{"formula": "WMoSe4", "sg": "P-6m2", "case": "-1% biaxial strain in the (0001) plane", "xc": "DFT-r2SCAN", "theoretical smallest direct gap [eV]": 1.470, "observed": "unstrained WMoSe4 (alloy, P63/mmc): smallest direct gap 1.6 eV (80 K, reflectance)"}
{"formula": "cooperite (platinum(II) sulfide)", "case": "+3.6% shear deformation between [110] and [001]", "xc": "DFT (LDA)", "theoretical band gap [eV]": 0.38, "observed": "unstrained PtS (P42/mmc): band gap 0.64 eV (thermal gap)"}
{"formula": "rhombohedral Hf3Si3N8", "sg": "R3", "case": "+1.5% [0001] uniaxial strain", "xc": "DFT-PBE", "mean transverse strain [%]": -0.437}
{"formula": "tetragonal magnesium mercury telluride Mg2HgTe3", "sg": "I-4m2", "xc": "PET-OMat-S (machine-learned potential)", "formation energy [eV per atom]": -0.63}